{"compound": "sulvanite-type Cu₃TaSe₄", "method": "HSE", "formation energy from the elements [eV per atom]": -0.67}
{"compound": "orthorhombic HoNiO₃", "method": "GGA-PBE", "volume per atom [A^3/atom]": 10.7, "experiment": "volume 10.60 Å³/atom (diffraction)"}
{"compound": "BiTeI", "space_group": "Pnma, #62", "method": "r²SCAN+D4", "volume per atom [A^3/atom]": 37.9}
{"compound": "cesium cobalt iodide (Cs₇Co₅I₂₁)", "space_group": "F-43m, #216", "method": "r²SCAN+rVV10", "volume per atom [A^3/atom]": 40.5}